{"formula": "TiSi", "sg": "Cmmm, no. 65", "case": "uniaxial strain ε = -1% along [001]", "xc": "LDA", "volume [Å³ per atom]": 14}
{"formula": "Ta3Ti3C4", "sg": "P3m1", "xc": "PBEsol", "volume [Å³ per atom]": 13}
{"formula": "brownmillerite Sr2In2O5", "sg": "Ima2", "xc": "PBE+D3", "volume [Å³ per atom]": 16, "observed": "volume 15.46 Å³/atom (diffraction)"}
{"formula": "MnVP2", "sg": "Pmn21", "case": "-1% uniaxial strain along [100]", "xc": "AM05", "volume [Å³ per atom]": 12}
{"formula": "Sr2HfTiO6", "sg": "P4/mmm", "case": "at 2.5 GPa", "xc": "MACE-MPA-0 (machine-learned potential)", "volume [Å³ per atom]": 13}
{"formula": "Na2SrSnO4", "sg": "P-6m2, no. 187", "case": "uniaxial strain ε = +0.8% along [0001]", "xc": "PBE", "volume [Å³ per atom]": 17}
{"formula": "MnGaSe2Br", "sg": "P2/m, no. 10", "xc": "PBEsol", "remark": "not the ground state", "volume [Å³ per atom]": 24}
{"formula": "Ba2TiTaO6", "sg": "P4/mmm, no. 123", "xc": "SevenNet-l3i5 (machine-learned potential)", "volume [Å³ per atom]": 14}
{"formula": "SnGe3S4", "sg": "Pm, no. 6", "xc": "optB88-vdW", "volume [Å³ per atom]": 23}
{"formula": "Cd5ZnS5Se", "sg": "P31m", "xc": "PBEsol+D3", "volume [Å³ per atom]": 24}
{"formula": "D023 Pd3Tl", "xc": "PET-OMat-S (machine-learned potential)", "volume [Å³ per atom]": 17}
{"formula": "MgCd3S2Se2", "sg": "Cm", "case": "-1% biaxial strain in the (001) plane", "xc": "PW91", "volume [Å³ per atom]": 27}
{"formula": "FeBr2", "sg": "P42/mnm, no. 136", "xc": "rev-vdW-DF2", "remark": "not the ground state", "volume [Å³ per atom]": 24, "observed": "FeBr2 (P-3m1): volume 25.63 Å³/atom (293 K, diffraction)"}
{"formula": "Sn3Ge3Si2", "sg": "P3m1, no. 156", "case": "under 1.5 GPa pressure", "xc": "PBE", "volume [Å³ per atom]": 27}
{"formula": "Li2TaNbO6", "sg": "C2, no. 5", "xc": "PBEsol", "volume [Å³ per atom]": 12}
{"formula": "Hg2SeS", "sg": "P-4m2, no. 115", "case": "-1.2% (100) biaxial strain", "xc": "Stillinger-Weber (force field)", "volume [Å³ per atom]": 26}